Within DFT-PBEsol, the (110) surface of RuNiAl2 in P4/mmm (4.2 Å film) is found to have a DOS near E<sub>F</sub> (about ±0.2 eV) of 0.848 states/eV per atom.
A Br atom occupying a Se lattice site (site 1 of 2) in Hf1 S1 Se1 in P-3m1 (1/16 substitution) was studied in r2SCAN+D3(BJ), where its substitutional energy equals -0.07 eV.
Within SevenNet-l3i5 (machine-learned potential), Hg4 Se3 Te1 in P-43m is found to have a bulk elastic modulus of 41 GPa.
Within PBEsol+D3(BJ), the Cd1 Hg1 Te2 (11-20) surface in P3m1 (9.2 Å slab) is found to have an ionization energy of 5.21 eV.
Mn3As2 in C2/m was studied in DFT-PBEsol, where its average distance from Mn to its 8 nearest neighbors equals 2.504 Å.
the Al2 Ni1 (11-20) surface in P-3m1 (9.7 Å slab) was studied in WC, where its theoretical energy band gap equals 0.00 eV.
Within MACE-MPA-0 (machine-learned potential), Ba3SrO4 in Pm-3m is found to have an atomic volume of 20.9 Å^3/atom.
Within r2SCAN+SOC, the Pt3 Se2 Te4 (010) surface in Cm (6.0 Å slab) is found to have an E<sub>vac</sub> − E<sub>F</sub> of 5.22 eV.
Within DFT-PBEsol, the Hf5 Sr1 (110) surface in P2/m (8.3 Å slab) is found to have an E<sub>vac</sub> − E<sub>F</sub> of 3.05 eV.
A free-standing 2D crystal of Bi2 Se3 Te3 Y2 in Cm (2L) was studied in DFT (LDA) (remark: doubtful), where its EA equals 3.68 eV.
Within DFT-PBEsol, the (010) face of VO<sub>2</sub> (vanadium dioxide) in Pnma (3.8 Å slab) is found to have a net magnetic moment μ of 0.33 μ_B/atom.
beta-Mn2V2O7 in C2/m was studied in PBE+U, where its atomic volume equals 13.4 Å^3/atom. Measurements on Mn2V2O7 (C2/m) find a volume of 12.85 Å³/atom (diffraction).
V substituting for Ti in cubic SrTiO3 in Pm-3m (25% V) was studied in HSEsol, where its theoretical widest DOS gap near the Fermi level E<sub>F</sub> equals 1.988 eV, its theoretical HOMO-LUMO gap equals 0.000 eV, its M<sub>tot</sub> per cell equals 1 μ_B and its largest single-site spin moment (m<sub>max</sub>) equals 0.856 μ_B. As measured, undoped SrTiO3 (Pm-3m) has a band gap of 3.2 eV (298 K).
A free-standing 2D crystal of Sb1 Se3 Sr1 in R-3 (2L) was studied in rev-vdW-DF2, where its ionization energy equals 6.10 eV.
Within DFT-PBE, the alpha-quartz silica (0001) surface (9.2 Å slab) is found to have an ionization energy of 8.39 eV. Measurements on SiO2 (amorphous) find an ionisation energy of 9.4 eV.
Within PET-OMat-S (machine-learned potential), Cd9 Hg1 S12 Zn2 in Cm is found to have a VRH shear modulus G of 18.89 GPa, a polycrystalline Young's modulus (Hill) of 50.78 GPa, a highest phonon frequency at q = 0 for the cell used in the calculation of 288.7 cm^-1, a ΔE<sub>mix</sub> vs. Cm Cd<sub>3</sub>ZnS<sub>4</sub> and Cm Cd<sub>3</sub>HgS<sub>4</sub> of -2.489 meV atom⁻¹, a Poisson's ratio (Voigt–Reuss–Hill average) of 0.344 and a polycrystalline longitudinal sound velocity of 4.092 km/s.